Within GGA-PBEsol, YAl$_{2}$InN$_{4}$ (space group No. 12) is found to have a Hill shear modulus of 121.6 GPa, a Young's modulus E in the Hill approximation of 304.0 GPa, a Γ-point frequency of the computational cell's topmost phonon branch of 637.3 cm^-1, a polycrystalline Poisson's ratio ν (Hill average) of 0.250, a polycrystalline longitudinal sound velocity of 7.793 km/s and a v$_{t}$ (polycrystal) of 4.498 km/s.
Within MACE-MPA-0 (machine-learned potential), a neutral C interstitial in Re4Al11 (space group P-1) (30-atom cell, Re-rich) is found to have a defect formation energy of 1.3 eV.
BaMn2PAs (space group I4mm) was studied in MACE-MPA-0 (machine-learned potential), where its single-crystal elastic constant C44 equals 51.85 GPa, its polycrystalline Poisson's ratio ν (Hill average) equals 0.261, its polycrystalline longitudinal sound velocity equals 4.837 km/s, its v$_{t}$ (polycrystal) equals 2.752 km/s and its Debye temperature from elastic constants equals 338.4 K.
Within r²SCAN, a slab cut parallel to the (110) plane of RuNi$_{2}$Cu$_{2}$Al$_{5}$ (about 8 Å thick (on the ordered crystal's own axes), with Ti for the outermost Al) is found to have a work function Φ of 4.3 eV.
Within HSE, neutral Al$_\text{Sb}$ (site 1 of 6) in GaAlSb$_{2}$ (space group No. 25) (24-atom cell, from the pure elements) (remark: doubtful: it includes the strain energy of another functional's geometry) is found to have a defect formation energy of 2.5 eV.
Neutral v$_\text{Pd}$ in Sr$_{3}$Pd (space group No. 63) (24-atom cell, Pd-rich) was studied in r²SCAN, where its defect formation energy equals 1.6 eV.
Within GAM, a (10-10)-oriented surface of MgHfN$_{2}$ (space group No. 166) (4.6 Å film) is found to have a calculated energy band gap of 0.0 eV.
The (001) surface of NiB (space group Cmcm) (5.9 Å film) was studied in r²SCAN, where its E$_{surf}$ equals 2.7 J/m².
Within HSE, a (0 1 0)-oriented surface of ScAsTe (space group No. 62) (9.7 Å film) is found to have a work function Φ of 4.8 eV.
Within SevenNet-0 (machine-learned potential), LaAgGa$_{2}$Al (space group No. 119) is found to have a Hill shear modulus of 16.19 GPa, a Young's modulus E in the Hill approximation of 45.16 GPa, a single-crystal elastic constant C11 of 93.56 GPa, a single-crystal elastic constant C12 of 50.80 GPa, a single-crystal elastic constant C13 of 64.76 GPa and a single-crystal elastic constant C33 of 101.7 GPa.
Sr$_{5}$Cu$_{3}$ (space group No. 69) was studied in BEEF-vdW, where its density of electronic states g(E) within roughly 0.4 eV on either side of the Fermi level equals 0.709 states/eV per atom.
The (100) surface of Na2InGaSe4 (space group I-4) (16.8 Å film) was studied in r²SCAN, where its E$_{vac}$ − E$_{VBM}$ equals 5.9 eV.
Within GGA-PBEsol, a (0 0 1)-oriented surface of HfTaGe (space group No. 139) (14.6 Å film) is found to have a density of electronic states g(E) within roughly 0.2 eV on either side of the Fermi level of 0.566 states/eV per atom.
A 2D slab of In$_{2}$Ga$_{2}$S$_{3}$Se (space group No. 8) (1 layer) was studied in SCAN (remark: doubtful), where its electron affinity (EA) equals 4.2 eV.
Pr$_{2}$SOTe (space group No. 22) was studied in SevenNet-l3i5 (machine-learned potential), where its cell volume per atom equals 26 Å³/atom.
Within GGA-PBEsol, a (11-20)-oriented surface of Cr$_{2}$GaC (space group No. 160) (8.5 Å film) is found to have an average nearest-neighbor distance ⟨d$_{NN}$⟩ of 2.059 Å, a film thickness (nucleus to nucleus) of 7.167 Å and a minimum distance between any two atoms of 1.858 Å.
IrRhZnSi (space group No. 216) was studied in BEEF-vdW, where its density of electronic states g(E) within roughly 0.2 eV on either side of the Fermi level equals 0.470 states/eV per atom and its Fermi velocity averaged over the Fermi surface equals 3.948 10⁵ m/s.
Within r²SCAN, Ir$_\text{Cu}$ in CaCuO$_{2}$ (space group No. 123) (1 in 8) is found to have a unit-cell edge length a of 3.859 Å, a c of 3.182 Å, an average bond length at the dopant site (4 nearest neighbors) of 1.956 Å and a relative change in volume per atom of 1.891 %.
As$_{9}$Se$_{2}$S$_{4}$ (space group No. 2) was studied in DFT-LDA (remark: doubtful: it includes the strain energy of another functional's geometry), where its formation energy per atom equals -0.1 eV atom⁻¹.
A (1 1 0)-oriented surface of MnAgZn (space group No. 129) (7.9 Å film) was studied in HSE (remark: doubtful: it includes the strain energy of another functional's geometry), where its E$_{surf}$ equals 1.5 J/m².
Within GGA-PBEsol, Hf$_{3}$GeO$_{8}$ (space group No. 3) is found to have a median of the energy distribution of optical transitions of 8.815 eV and a ΔE$_{mix}$ vs. Pbcn GeO$_{2}$ and Pbcn HfO$_{2}$ of 24.93 meV atom⁻¹.
Within optPBE-vdW, Sb$_\text{Se}$ (next to 1 Mo and 2 Ti) in a sheet of Ti$_{2}$ZrMoSe$_{8}$ (1 in 16) (remark: doubtful) is found to have a work function Φ of 5.5 eV.
A (0 1 0)-oriented surface of Ag$_{2}$Cr$_{2}$SnS$_{6}$ (space group No. 12) (10.7 Å film) was studied in GGA-PBEsol, where its E$_{surf}$ equals 0.6 J/m².
Within GGA-PBEsol, Au$_{3}$CuIn$_{2}$Sn$_{6}$ (space group No. 164) is found to have a density of electronic states g(E) within roughly 0.4 eV on either side of the Fermi level of 0.410 states/eV per atom.
NiAgBi2 (space group P-3m1) was studied in DFT-LDA, where its single-crystal elastic constant C13 equals 72.56 GPa, its single-crystal elastic constant C33 equals 125.8 GPa, its single-crystal elastic constant C44 equals 43.91 GPa, its polycrystalline Poisson's ratio ν (Hill average) equals 0.353, its polycrystalline longitudinal sound velocity equals 3.437 km/s and its v$_{t}$ (polycrystal) equals 1.640 km/s.
In experiments on SrSnO3 (Pnma), the optical gap is 4.1 eV (roughly, an indirect gap, at an unstated temperature). SrSnO$_{3}$ (space group No. 74) was studied in LAK, where its calculated largest eigenvalue gap in the neighborhood of the Fermi level equals 2.748 eV and its calculated HOMO-LUMO energy gap ΔE$_{HL}$ equals 2.748 eV.
Within GGA-PBEsol, Hg$_{3}$ZnSe$_{4}$ (space group No. 121) is found to have a cell volume per atom of 27 Å³/atom.
A (100) film of Zr3Ga3Al (about 10 Å thick (on the ordered crystal's own axes), with Ge for the outermost Al) was studied in GGA-PBEsol, where its work function Φ equals 3.7 eV.
Neutral v$_\text{Te}$ (site 2 of 5) in HgZn$_{5}$SeTe$_{5}$ (space group No. 8) (36-atom cell) was studied in r²SCAN, where its average outward displacement of the defect's nearest neighbors equals -0.243 Å and its maximum atomic displacement in the host lattice equals 1.342 Å.
A (11-20)-oriented surface of LiTl$_{2}$GaF$_{6}$ (space group No. 164) (8.8 Å film) was studied in HSE, where its E$_{surf}$ equals 0.1 J/m².
W4Mn3Cr5Ge2Si2 (space group Fmm2) was studied in HSEsol (remark: doubtful: it includes the strain energy of another functional's geometry), where its ΔE$_{mix}$ vs. P4/mmm W$_{2}$Mn$_{4}$GeSi and P4/mmm W$_{2}$Cr$_{4}$GeSi equals -104.4 meV atom⁻¹.
Within r²SCAN, a neutral N vacancy (site 1 of 2) in Y3Zr2N4 (space group P-3m1) (36-atom cell, from the pure elements) is found to have a defect formation energy of 4.3 eV.